{"compound": "1T-Se₂Zr", "method": "r²SCAN", "volume [Å³ per atom]": 26.8}
{"compound": "rhombohedral Bi₂Se₃", "measured": "volume = 28.38 Å³/atom (diffraction)", "method": "rev-vdW-DF2", "volume [Å³ per atom]": 29.1}
{"compound": "beta-Si₂Th", "measured": "volume = 20.38 Å³/atom (diffraction)", "method": "r2SCAN0", "volume [Å³ per atom]": 20.2}
{"compound": "α-H₂Mg", "space_group": "P4₂/mnm, #136", "measured": "volume = 10.27 Å³/atom (diffraction)", "method": "PBE+D3", "volume [Å³ per atom]": 9.8}
{"compound": "perovskite F₃KNi", "space_group": "Pm3̄m, #221", "method": "BEEF-vdW", "volume [Å³ per atom]": 13.9}
{"compound": "Sr2SnSe5", "space_group": "P21212", "measured": "volume = 26.99 Å³/atom (293 K, diffraction)", "method": "HSE06", "volume [Å³ per atom]": 27.7}
{"compound": "zinc blende ClCu", "space_group": "F4̄3m, #216", "measured": "volume = 19.90 Å³/atom (diffraction)", "method": "revPBE+D3", "volume [Å³ per atom]": 18.8}
{"compound": "HgF", "space_group": "I4/mmm", "measured": "volume = 18.25 Å³/atom (diffraction)", "method": "B3LYP", "volume [Å³ per atom]": 21.0}